Computed values

PBEsol gives tetragonal calcium titanium trioxide (-0.75% axial strain in the [110] direction) a lowest optical phonon frequency at Γ (imaginary shown as negative) of -102.7 cm⁻¹. PBEsol predicts that Cr5NiS8 (P2/m, No. 10) has a V/N of 15.2 Å3/atom. PBEsol predicts that Ni4Cu3Zn (I4/mmm, No. 139) (under biaxial strain of -2.4% in the (100) plane) (remark: doubtful: the average over energy may be far from the value at the Fermi level itself, and can even change the other way) has an electronic density of states near the Fermi level (within about 0.2 eV) of 1.105 states/eV per atom. PBEsol gives Li4OBr2 (I4/mmm, No. 139) (under biaxial strain of -1% in the (110) plane) a hole conductivity effective mass (directional harmonic mean) of 1.562 m₀, a strain energy of 0.771 meV atom⁻¹ and an average in-plane normal stress (+ tensile, − compressive) of -0.829 GPa. r²SCAN+D3(BJ) gives Zr2VS4Te2 (Cm, No. 8) a magnetic moment per atom of 0.15 μB/atom. rev-vdW-DF2 predicts that Zr3Se5Te (R3) (-4.5% biaxial strain in the (0001) plane) has an electronic density of states near the Fermi level (within about 0.2 eV) of 0.254 states/eV per atom, a strain energy of 39.86 meV atom⁻¹ and an average in-plane normal stress (+ tensile, − compressive) of -5.706 GPa. PET-OMat-S (machine-learned potential) predicts that PdNi6Au2In3 (P3m1, No. 156) has a lowest optical phonon frequency at Γ (imaginary shown as negative) of 33.86 cm⁻¹. PET-OMat-S (machine-learned potential) gives Fe2PtPd3Ir2 (Pmmm, No. 47) a V/N of 14.4 Å3/atom. PET-MAD-S 1.6 (machine-learned potential) gives CdMg5SSe5 (P3m1, No. 156) a ΔE_f of -1.37 eV per atom. r2SCAN predicts that Ti3MoAl2 (Cmmm, No. 65) (under biaxial strain of -3% in the (100) plane) has a lattice parameter along the a axis of 4.611 Å, a length of lattice vector b of 13.17 Å, a lattice parameter c of 6.052 Å, a density ρ of 5.304 g/cc, a nearest-neighbor distance averaged over all atoms of 2.641 Å and a shortest Mo–X distance (X in the first shell) of 2.614 Å. r2SCAN predicts that ScFeCo (Imma, No. 74) has a ΔE_f of -0.29 eV per atom. r2SCAN gives CaBiO2Br (C2/m, No. 12) a theoretical direct band gap of 2.589 eV. rev-vdW-DF2 predicts that NiPt3O8 (P-3m1, No. 164) has a hole conductivity effective mass (directional harmonic mean) of 2.436 m₀. r2SCAN gives a two-dimensional structure of americium(III) oxybromide (AmOBr) (biaxial in-plane strain ε = +2.25%) (remark: doubtful) an electronic density of states near the Fermi level (within about 0.2 eV) of 0.451 states/eV per atom and an electron spin polarization in an energy window around E_F of 100 %. MACE-MPA-0 (machine-learned potential) gives La2Ni4P3 (I-4m2, No. 119) a C44 of 47.03 GPa, a Poisson's ratio (Hill) of 0.316, a longitudinal wave speed c_L in a polycrystal of 5.293 km/s, an isotropic aggregate V_S of 2.743 km/s and a Debye temperature from elastic constants of 358.8 K. PBEsol gives Pt2CoRu5Al8 (I4/mmm, No. 139) (under biaxial strain of +1% in the (100) plane) an electronic density of states near the Fermi level (within about 0.4 eV) of 0.527 states/eV per atom, a strain energy of 3.268 meV atom⁻¹ and an average in-plane normal stress (+ tensile, − compressive) of 3.988 GPa. M06-HF predicts that RbAuI4O12 (C2, No. 5) has a theoretical bandgap energy of 10.08 eV. Measurements on it find a band gap of 2.5 eV. rev-vdW-DF2 predicts that KO3I (P21/m, No. 11) has a theoretical bandgap energy of 2.99 eV. In the lab, KO3I (P1) shows an optical gap of 4.02 eV (single crystal, 298 K, optical absorption edge). HISS predicts that ScNi4Zn (F-43m) (-0.75% biaxial strain in the (001) plane) has a theoretical bandgap energy of 0.00 eV. HSE06 predicts that B4SbAsP2 (Pm, No. 6) (applied [010]–[001] shear of +4.5%) has a theoretical bandgap energy of 0.89 eV. OFR2 gives C8H8N2O2 (C2/c, No. 15) (at 1.5 gigapascals) a m_e* of 1.86 m₀. PBEsol predicts that V2Al (I4/mmm, No. 139) has a V/N of 13.8 Å3/atom. HSE06 predicts that RuNb2Cr2N5 (Imm2) has a theoretical bandgap energy of 0.00 eV. SevenNet-l3i5 (machine-learned potential) gives Ba2SrI6 (P-62m, No. 189) a ΔE_f of -1.88 eV per atom. HSE06+D3 predicts that SrBi2O4 (C2/m, No. 12) ((100) biaxial strain, ε_∥ = -3%, ε_⊥ = 0) has a nearest-neighbor distance averaged over all atoms of 2.120 Å, a shortest Bi–X distance (X in the first shell) of 2.004 Å and a distance from bismuth to the furthest atom in its first coordination sphere of 2.225 Å. rVV10 gives Hf6CoSe2 (P-62m) (+2.4% uniaxial strain along [1-100], other dimensions held) an electronic density of states near the Fermi level (within about 0.2 eV) of 0.585 states/eV per atom, a strain energy of 6.501 meV atom⁻¹ and an applied uniaxial stress (σ > 0 for tension) of 4.352 GPa. BEEF-vdW predicts that NiWSb2 (P63/mmc) has a V/N of 19.3 Å3/atom. rVV10 gives C18H10Cl2O2Se2 (P21/c) (remark: without LO-TO splitting) a top zone-centre optical mode of 3119 cm⁻¹. PBEsol gives YTiAu6 (P1, No. 1) (P1 ordering, 50% unlike pairs) a ΔE_f of -0.54 eV per atom. SCAN+rVV10 gives TaW3SSe7 (P3m1, No. 156) (-1% axial strain in the [11-20] direction) an electronic density of states near the Fermi level (within about 0.4 eV) of 0.202 states/eV per atom. r2SCAN predicts that defect chalcopyrite mercury selenogallate has a theoretical direct band gap of 1.381 eV. In experiments on it, the smallest direct gap is 1.95 eV (thiogallate, 300 K, optical). HSE06 gives Pb2CdSnS4 (R-3m, No. 166) a theoretical bandgap energy of 0.79 eV.